Simulation summary

Mo2VC (molybdenum vanadium carbide) (P63/mmc, hexagonal), cell parameters taken from Ti2VC / hybrid DFT (HSE06) / total magnetic moment per atom 0.25 μB/atom
Zr2PbGeS6Se2 (Cm, monoclinic), under biaxial strain of +0.5% in the (100) plane / r²SCAN+D3(BJ) / calculated energy gap 0.73 eV
MnSiO3 (Pmma) / r²SCAN+rVV10 (remark: not the ground state) / mean atomic volume 11.7 Å³/atom [measured: MnSiO3 (P-1): volume = 11.60 Å³/atom (diffraction)]
RbTaF6 (rubidium tantalum fluoride) (Fm-3m, cubic) / DFT (r2SCAN) / ΔEf -3.50 eV per atom
Cs2CaH2F2 (I4/mmm, tetragonal) / DFT (LDA) / electron effective mass 0.57 m₀
CoSr2I6 (cobalt strontium iodide) (C2/m, monoclinic) / hybrid DFT (HSE06) / largest single-site spin moment (m_max) 2.675 Bohr magnetons
AgSc3As2Se2 (P-4m2, tetragonal) / DFT (r2SCAN) (remark: without LO-TO splitting) / top zone-centre optical mode 290 cm⁻¹
wurtzite MgSe / HSE12 / calculated energy gap 3.98 eV [measured: MgSe (zincblende, F-43m): band gap = 4.0 eV]
Ti2IrRh intermetallic (Fm-3m, cubic) / r²SCAN+D3(BJ)-ATM / ΔEf -0.85 eV per atom
LaYPtZn intermetallic (Amm2, orthorhombic) / PET-MAD-S 1.6 (machine-learned potential) / Voigt–Reuss–Hill shear modulus 21.31 GPa / Hill-averaged Young's modulus 57.61 GPa / Poisson's ratio (Voigt–Reuss–Hill average) 0.351 / polycrystalline longitudinal sound velocity 3.348 km/s / aggregate shear-wave velocity VS 1.602 km/s / Debye temperature derived from elastic moduli 184.9 K
Ti2MoAl5 intermetallic (Pmmm, orthorhombic) / DFT-PBEsol / mean density of states in a window of roughly ±0.2 eV centred on EF 0.626 states/eV per atom / Voigt–Reuss–Hill shear modulus 72.51 GPa / Hill-averaged Young's modulus 183.4 GPa / Poisson's ratio (Voigt–Reuss–Hill average) 0.264 / polycrystalline longitudinal sound velocity 7.158 km/s / aggregate shear-wave velocity VS 4.051 km/s
Cd4STe3 (R3m, rhombohedral) / PET-OMat-S (machine-learned potential) / average lattice thermal conductivity at room temperature 2.984 W/m·K / in-plane (⊥ c) lattice thermal conductivity at room temperature 3.153 W/m·K / c-axis lattice thermal conductivity at room temperature 2.648 W/m·K / orientation-averaged phonon thermal conductivity at room temperature for isotopically pure material 3.013 W/m·K